Calculated properties

With PBEsol, we obtain for 3R-cuprous aluminate ((0001)-plane biaxial strain: +0.8%) (remark: doubtful) a directionally averaged hole effective mass (harmonic mean) of 2.512 m₀. In the lab, unstrained CuAlO2 (delafossite 3R, R-3m) shows a hole mass of 0.6 m_e (single crystal, in the basal plane, 300 K, ARPES).
Calculations on TiWO5 [Pmn2_1, #31] (shear strain of +2.25% between the [010] and [100] directions) with PBEsol yield a calculated direct band gap of 1.322 eV.
With PBE, we obtain for cubic CsPbBr3 [Pm-3m] (-1.5% uniaxial strain along [110]) a calculated bandgap energy of 1.48 eV.
With LDA, we obtain for hexagonal diamond Si [P63/mmc] a shear modulus (VRH average) of 60.46 GPa, a Young's modulus (Voigt–Reuss–Hill average) of 149.1 GPa, an energy relative to the diamond cubic phase of 10.59 meV per atom, a Poisson's ratio from the Hill-averaged bulk and shear moduli of 0.233 and an empirical Vickers hardness estimate of 9.130 GPa. As measured, Si (Fd-3m) has a shear modulus of 66.6 GPa (isotropic aggregate from single-crystal elastic constants) and a Young's modulus of 161 GPa (polycrystal). As measured, Si (cubic, Fd-3m) has a Knoop hardness of 1150 kgf/mm² (298 K). As measured, Si (phase not stated) has a Poisson's ratio of 0.22 (single crystal, listed for {111} silicon).
With MACE-MPA-0 (machine-learned potential), we obtain for MgCd2ZnO4 [Amm2, #38] ((001)-plane biaxial strain: -1.2%) an energy relative to the unstrained structure of 0.997 meV per atom and a mean in-plane normal stress in the tension-positive convention of -0.924 GPa.
Calculations on a 2D sheet of gallium telluride (GaTe) with PBEsol yield an electron affinity χ of 3.82 eV.
Calculations on Ta2ZnSn [Pmmm, #47] ((001)-plane biaxial strain: +0.8%) with SCAN (remark: doubtful) yield an average vF of 4.718 10⁵ m/s.
Calculations on BaAl2ZrO6 [Imm2] with PBE (remark: doubtful: it includes the strain energy of another functional's geometry) yield an E_form of -2.89 eV atom⁻¹.
Calculations on Cd2Mg6S7Se [Cm, #8] with PET-OMAD-S (machine-learned potential) yield a bulk modulus B of 55 GPa.
Calculations on ScAlN2 [P4/mmm, #123] with PBE yield an E_form of -1.39 eV atom⁻¹.
Calculations on magnesium indium oxide (MgIn2O4) [Fd-3m, #227] (in the unit cell of CdIn2O4) with PBEsol yield a lowest zone-centre optic mode frequency (negative when imaginary) of 86.54 cm-1, a mean high-frequency relative permittivity of 4.202, a mean long-wavelength refractive index of 2.050 and an extraordinary minus ordinary refractive index of 0.000.
With r2SCAN, we obtain for La2ScAlO6 [I4/m, #87] ((001)-plane biaxial strain: +1.6%) an energy relative to the unstrained structure of 5.674 meV per atom and a mean in-plane normal stress in the tension-positive convention of 4.864 GPa.
Calculations on GeBiSbTe4 [P2, #3] ((001)-plane biaxial strain: -2.4%) with PBE yield an energy relative to the unstrained structure of 5.658 meV per atom and a mean in-plane normal stress in the tension-positive convention of -1.105 GPa.
Calculations on a 2D sheet of WMoS4 with PBEsol yield an ionization potential (IP) of 5.84 eV.
Calculations on Ga2YN3 [Immm] with SevenNet-0 (machine-learned potential) (remark: without LO-TO splitting) yield a highest phonon wavenumber at q = 0 (without LO–TO splitting) of 537 cm-1.
With PBE, we obtain for VNbO4 [Cmmm, #65] ([100] axis strained uniaxially by -3%) a net magnetization of 0.31 μB per atom.
With GFN1-xTB (tight binding), we obtain for luzonite AlGa3As4 a cell volume per atom of 23.4 Å³ per atom.
Calculations on AgCu2Sn [F-43m] with r2SCAN yield a cell volume per atom of 15.9 Å³ per atom.
Calculations on InGa2P2As [P3m1] with r2SCAN+D3(BJ) yield a directionally averaged hole effective mass (harmonic mean) of 0.179 m₀.
Calculations on sodium ferrite (NaFeO2) [C2/m, #12] ((100)-plane biaxial strain: +2.4%) with HSE06 yield a calculated bandgap energy of 2.91 eV.
Calculations on HfZrTi2O8 [I-4, #82] ((001)-plane biaxial strain: +0.5%) with GLLB-SC yield a calculated direct band gap of 5.593 eV.
With SevenNet-0 (machine-learned potential), we obtain for Ge3Si [R3m, #160] ((11-20)-plane biaxial strain: -2.4%) a lowest zone-centre optic mode frequency (negative when imaginary) of 72.59 cm-1.
Calculations on Zn2CdHgTe4 [Cm, #8] with PET-OMat-S (machine-learned potential) yield a shear modulus (VRH average) of 17.15 GPa, a Young's modulus (Voigt–Reuss–Hill average) of 44.68 GPa, a Poisson's ratio from the Hill-averaged bulk and shear moduli of 0.302, a vL (polycrystal) of 3.171 km/s, a transverse elastic wave velocity in the polycrystal of 1.688 km/s and a Debye temperature (elastic) of 175.2 K.
With MACE-MPA-0+D3(BJ) (machine-learned potential), we obtain for B3P2As [I-4m2] (+0.5% uniaxial strain along [100]) (remark: without LO-TO splitting) a highest phonon wavenumber at q = 0 (without LO–TO splitting) of 596 cm-1.